DFT results

KOH (potassium hydroxide) (P21/c); LAK; lattice parameter a 5.664 Å; b-axis lattice constant 3.939 Å; length of lattice vector c 7.829 Å; β 110.71 degrees [experiment: a = 5.947 Å (77 K, neutron powder diffraction, on the paper's own axes)]